First-principles data

Calculations on fluorite-type lanthanum dihydride (Fm-3m) (-1.5% (001) biaxial strain) with PBE yield a density of states within about 0.2 eV of the Fermi level of 0.320 states/eV per atom, a mean Fermi velocity of 5.061 10⁵ m/s, an energy relative to the unstrained cell of 1.882 meV/atom, a mean in-plane stress, positive in tension of -1.311 GPa, a Drude plasma energy (mean over directions) of 3.950 eV and a Drude plasma energy (in the basal plane) of 4.009 eV. When LaH2 (Fm-3m) is measured, the plasma energy is 3.88 eV (film, ellipsometry).

With r2SCAN, we obtain for trigonal ZrTi2C3 (P-3m1) a resistivity times mean free path, ρλ (along c) of 23.11 10⁻¹⁶ Ω m².

Calculations on fcc silver (-2% (001) biaxial strain) with PBE+D3(BJ) yield a volume of 16.7 Å³ per atom. In the lab, unstrained Ag (Fm-3m) shows a volume of 17.06 Å³/atom (diffraction).

With r2SCAN+SOC, we obtain for LaAuGe (P63mc) (+0.8% uniaxial strain along [0001]) (remark: doubtful) a density of states within about 0.2 eV of the Fermi level of 0.221 states/eV per atom.

Calculations on rock-salt sodium chloride with HSE06@PBE yield a theoretical smallest direct gap of 6.494 eV. Experiment gives it a band gap of 8.4 eV (rocksalt, 80 K, direct, Γ15(3/2)-Γ1 interband threshold, optical absorption).

With rSCAN, we obtain for cubic aluminum phosphide (+2% biaxial strain in (001), no Poisson relaxation) an energy relative to the unstrained cell of 10.09 meV/atom and a mean in-plane stress, positive in tension of 3.794 GPa.

Calculations on YNiSb (F-43m) with PBEsol yield a volume of 20.6 Å³ per atom. Experiment gives it a volume of 20.96 Å³/atom (diffraction).

With MEAM (force field), we obtain for alpha-titanium (P63/mmc) (-1.6% (0001) biaxial strain) an energy relative to the unstrained cell of 5.690 meV/atom and a mean in-plane stress, positive in tension of -3.343 GPa.